compound  space group  system  functional  remark  result  measured
orthorhombic Mo₈NbTa  Cmmm  +2% isotropic strain within the (001) plane  HSE06  -  average in-plane stress (σxx + σyy)/2 (tensile > 0) 7.931 GPa  -
PtPbSe  Pca21  -  PET-MAD-S 1.6 (machine-learned potential)  -  K0 96 GPa  -
tetragonal Cu₂TiY  P4/mmm  -  r2SCAN  -  density ρ 6.338 g cm⁻³; average nearest-neighbor distance 2.738 angstrom; cell length a 3.233 angstrom; lattice parameter c 6.615 angstrom; mean distance d_avg of the 13 nearest atoms from the Cu site 2.943 angstrom  -
CsPbBr3  Cmcm  +3.6% biaxial strain in the (010) plane, other dimensions held  r2SCAN  -  ΔE vs. the undeformed cell 13.45 meV/atom; average in-plane stress (σxx + σyy)/2 (tensile > 0) 1.410 GPa  -
Cd6ZnTe7  R3m  -  r2SCAN  -  lowest optical phonon frequency at Γ (imaginary shown as negative) 16.89 1/cm  -
Mo3B4  Immm  -  PBEsol  -  density of states N(E) averaged over approximately EF ± 0.2 eV 0.434 states/eV per atom  -
rhombohedral Ca₄N₂ClI  R3̄m  -  r2SCAN+D4  -  direction-averaged hole mass mh (harmonic mean) 0.777 mₑ  -
monoclinic Mg₂Ge₄TeS₂Se₃  Cm  -  PBEsol  -  direction-averaged hole mass mh (harmonic mean) 0.377 mₑ; Voigt–Reuss–Hill shear modulus 32.15 GPa; Young's modulus (Voigt–Reuss–Hill average) 81.87 GPa; highest phonon frequency at q = 0 for the cell used in the calculation 270.3 1/cm; VRH Poisson's ratio 0.273; polycrystalline longitudinal sound velocity 4.548 km s⁻¹  -
tetragonal GaAgSrGe₂  I4̄m2  -  optB86b-vdW  -  calculated band gap 0.00 eV  -
orthorhombic Zn₃VNb₂Ti₆  Cmmm  -1.2% isotropic strain within the (001) plane  r2SCAN  without LO-TO splitting  highest optical phonon frequency at Γ 265 1/cm  -
ZrCoGe2  P4/nmm  -  PBEsol  -  calculated band gap 0.00 eV  -
delafossite silver aluminum oxide  R3̄m  -  r2SCAN  -  calculated band gap 1.86 eV  optical gap = 3.6 eV (powder, diffuse reflectance)